monoclinic Sr3WO6 in C2/m by HSE06 => unit-cell parameter a 10.12 Å, lattice parameter b 5.919 Å, unit cell dimension c 5.976 Å, crystal density 6.040 g/cm3, average nearest-neighbour interatomic distance 2.093 Å, lattice parameter β (conventional cell) 123.5 degrees
tetragonal CaLaSe2 in P4/mmm, biaxially strained by +0.75% in the (001) plane by r2SCAN => unit-cell parameter a 4.297 Å, unit cell dimension c 6.031 Å, crystal density 5.024 g/cm3, average nearest-neighbour interatomic distance 3.015 Å, shortest Ca nearest-neighbour distance 3.015 Å, longest Ca–neighbour distance in the first coordination sphere 3.038 Å
orthorhombic HfNiGe in Pnma by r2SCAN => unit-cell parameter a 6.482 Å, lattice parameter b 3.844 Å, unit cell dimension c 7.258 Å, crystal density 11.38 g/cm3, average nearest-neighbour interatomic distance 2.501 Å, minimum distance from Ni to any other atom 2.395 Å [experiment: a = 6.5, b = 3.81, c = 7.29 Å (quoted from experiment, on the paper's own axes)]
rhombohedral Ti3Si4C7 in R3m, biaxially strained by +2.4% in the (0001) plane by r2SCAN => unit-cell parameter a 3.241 Å, unit cell dimension c 55.08 Å, crystal density 3.380 g/cm3, average nearest-neighbour interatomic distance 1.939 Å, shortest C nearest-neighbour distance 1.883 Å, longest C–neighbour distance in the first coordination sphere 2.081 Å
trigonal ordered Sn0.375Ge0.3125Si0.3125 in P3m1 by r2SCAN => unit-cell parameter a 4.192 Å, unit cell dimension c 27.56 Å, crystal density 4.812 g/cm3, average nearest-neighbour interatomic distance 2.527 Å, shortest Si nearest-neighbour distance 2.375 Å, longest Si–neighbour distance in the first coordination sphere 2.623 Å
rhombohedral Ca4CdSn2 in R-3m, at p = 4 GPa by r2SCAN => unit-cell parameter a 5.219 Å, unit cell dimension c 25.45 Å, crystal density 4.233 g/cm3, average nearest-neighbour interatomic distance 3.159 Å, shortest Sn nearest-neighbour distance 3.135 Å, longest Sn–neighbour distance in the first coordination sphere 3.248 Å
hexagonal BI3 in P63/m, at p = 6 GPa by HSE06+D3 => unit-cell parameter a 6.429 Å, unit cell dimension c 6.375 Å, crystal density 5.698 g/cm3, average nearest-neighbour interatomic distance 2.086 Å, shortest I nearest-neighbour distance 2.086 Å, longest I–neighbour distance in the first coordination sphere 2.086 Å [experiment: BI3 (P63/m) at ambient pressure: a = 6.991, c = 7.364 Å, density = 3.96 g/cm³ (298 K)]
monoclinic WV2MoSe8 in Cm, biaxially strained by -2.4% in the (100) plane by r²SCAN+D3(BJ) => unit-cell parameter a 13.01 Å, lattice parameter b 3.229 Å, unit cell dimension c 11.18 Å, crystal density 7.242 g/cm3, average nearest-neighbour interatomic distance 2.462 Å, shortest V nearest-neighbour distance 2.406 Å